Simulation summary

According to HSE06, LiAgMgSiSe3Te (P1) has a softest optical mode frequency at q = 0 (negative if unstable) of 48.29 1/cm.
According to PBEsol, the chromium arsenide CrAs₂ (Pnnm) (remark: not the ground state) has a cell volume per atom of 16.7 A^3/atom.
At the r2SCAN level, the indium niobium oxide InNbO₄ (Cmcm) shows a cell volume per atom of 14.8 A^3/atom. Measurements on InNbO4 (P2/c) find a volume of 11.96 Å³/atom (diffraction).
According to r2SCAN+D3(BJ)-ATM, Au₂CuSn intermetallic (R3m) has a density of electronic states g(E) within roughly 0.2 eV on either side of the Fermi level of 0.327 states/eV per atom and an average band velocity magnitude at E_F of 10.15 10⁵ m/s.
At the BEEF-vdW level, Ta5NbC4 (P4/m) shows a cell volume per atom of 12.2 A^3/atom.
At the HSE06+D3(BJ) level, VW₃Se₇Te (P3m1) shows a net spin moment of 0.09 μB/atom.
According to PBEsol, HfAuGa intermetallic (F4̄3m) (remark: doubtful) has an average ε_∞ of 20.72 and a polarization-averaged long-wavelength refractive index of 4.552.
At the PBEsol level, ordered Ge₀.₂₅Si₀.₇₅ (P2/m) shows a S-wave velocity of the polycrystalline material of 4.334 km s⁻¹ and a θ_D from elastic constants of 520.5 K.
At the vdW-DF2 level, NiIr₇ intermetallic (Fm3̄m) shows a net spin moment of 0.20 μB/atom.
According to HSE06, BaSrCaF6 (Imm2) has a calculated energy gap of 8.82 eV.
At the r2SCAN+D3(BJ)-ATM level, K₅AgO₂Po (P4/mmm) shows a total (electronic + ionic) dielectric constant of 6.6.
At the PBEsol level, the barium tin sulfide BaSn₂S₃ (I4/mmm) (remark: doubtful: the gap is so narrow that the bands may be inverted) shows a m_e* of 0.10 m0.